LiHF2 (space group R-3m) / SCAN+rVV10 / cell volume per atom 8.0 Å³/atom
Ca2H2BrI (space group P4mm) / PET-MAD-S 1.6+D3(BJ) (machine-learned potential) / cell volume per atom 21.0 Å³/atom
MgB2Se3S (space group #8) / r²SCAN / cell volume per atom 19.9 Å³/atom
CrB (space group Cmcm) / r²SCAN / cell volume per atom 8.2 Å³/atom [measured: volume = 8.50 Å³/atom (diffraction)]